compound  symmetry  system  theory  remark  result  experiment
Cs<sub>2</sub>PbTe<sub>2</sub>  C2/c, #15  -  LDA  -  calculated maximum gap around the Fermi energy 1.584 eV; calculated energy separation between the highest filled and lowest empty states 1.584 eV  -
InGa<sub>5</sub>P<sub>3</sub>As<sub>3</sub>  Pmm2, #25  -  HSE06  -  calculated maximum gap around the Fermi energy 1.742 eV; calculated energy separation between the highest filled and lowest empty states 1.742 eV  -
disodium peroxide  P6<sub>3</sub>/mmc, #194  -  MS-B86bl  -  calculated maximum gap around the Fermi energy 2.583 eV; calculated energy separation between the highest filled and lowest empty states 2.583 eV  -
tricalcium divanadate  C2/m, #12  Te replacing vanadium, substitution level 1/8  DD-r2SCANH  doubtful  calculated maximum gap around the Fermi energy 3.438 eV  undoped Ca3V2O8 (R3c): optical gap = 3.5 eV (fundamental absorption boundary, optical absorption)
SrSnS3  Cmcm  neutral S interstitial, 30-atom cell  HISS  -  calculated maximum gap around the Fermi energy 1.615 eV; calculated energy separation between the highest filled and lowest empty states 1.615 eV  -
manganese(II) fluorosulfate  P-3, #147  neutral missing O atom, 33-atom supercell  HSE06  -  calculated maximum gap around the Fermi energy 5.952 eV; calculated energy separation between the highest filled and lowest empty states 5.952 eV; total spin magnetic moment of the cell 15 Bohr magnetons; maximum local spin moment 4.631 Bohr magnetons  -
Mg<sub>4</sub>CdZn<sub>3</sub>O<sub>8</sub>  P3m1, #156  -  DD-r2SCANH  -  calculated maximum gap around the Fermi energy 3.408 eV; calculated energy separation between the highest filled and lowest empty states 3.408 eV  -
silver aluminum ditelluride  I-42d, #122  Li replacing Al, substitution level 1/8  PBEsol  -  calculated maximum gap around the Fermi energy 1.159 eV; calculated energy separation between the highest filled and lowest empty states 0.000 eV  undoped AgAlTe2 (I-42d): band gap = 2.3 eV